DFT results

When PdNi4Cu4In3 (P3m1) (at 6 GPa) is calculated with r²SCAN, the mean atomic volume is 13.1 Å^3/atom. We ran r²SCAN on intermetallic Fe2Pd6CuAg (Cm, No. 8) and found that its mean atomic volume is 14.4 Å^3/atom. When ordered TiS0.8Se1.2 (Cm, No. 8) (ordered Cm structure with 50% unlike-atom pairs) is calculated with rev-vdW-DF2, the mean atomic volume is 20.4 Å^3/atom. When MnFeZrGe2 (I-4m2) (+1% biaxial strain in the (110) plane) is calculated with CHGNet 0.3.0 (machine-learned potential), the mean atomic volume is 15.4 Å^3/atom. When Nb11W (Immm) (at 20 GPa) is calculated with GGA-PBEsol, the mean atomic volume is 15.8 Å^3/atom. We ran r²SCAN on CuAl2-type dimolybdenum boride and found that its mean atomic volume is 12.2 Å^3/atom. When it is measured, the volume is 12.15 Å³/atom (diffraction). We ran r²SCAN on ordered SrYO2I0.5Br0.5 (P4mm, No. 99) and found that its mean atomic volume is 22.0 Å^3/atom. When C3H5N3O4 (Cc, No. 9) (external pressure of 3 GPa) is calculated with PET-MAD-S 1.6+D3(BJ) (machine-learned potential), the mean atomic volume is 8.1 Å^3/atom. In experiments on C3H5N3O4 (Cc) at ambient pressure, the volume is 9.47 Å³/atom (173 K, diffraction). We ran vdW-DF3-opt1 on WVS4 (Cmm2) and found that its mean atomic volume is 17.3 Å^3/atom. We ran optB86b-vdW on intermetallic BaCu2Ga (R-3m, No. 166) and found that its mean atomic volume is 22.2 Å^3/atom. We ran rev-vdW-DF2 on hydrogen bromide phase III (Cmc21, No. 36) (biaxially strained by +2.4% in the (001) plane) and found that its mean atomic volume is 22.6 Å^3/atom. Experimentally, unstrained HBr (Cmc21) has a volume of 23.36 Å³/atom (diffraction). When C5H8Cl8V2O5 (P21/c, No. 14) is calculated with r²SCAN+D3(BJ)-ATM, the mean atomic volume is 15.1 Å^3/atom. When intermetallic FePt6Cu (I4/mmm, No. 139) is calculated with EAM (force field), the mean atomic volume is 13.9 Å^3/atom. When dinickel silicide (Ni2Si) (Fm-3m, No. 225) is calculated with LDA, the mean atomic volume is 11.7 Å^3/atom. In experiments on Ni2Si (P63/mmc), the volume is 10.22 Å³/atom (diffraction). When cesium beryllium iodide (CsBe2I5) (C2, No. 5) is calculated with PET-OMat-S (machine-learned potential), the mean atomic volume is 41.0 Å^3/atom. We ran r²SCAN on iridium lead boride (Ir2PbB2) (I4/mmm, No. 139) and found that its mean atomic volume is 14.2 Å^3/atom.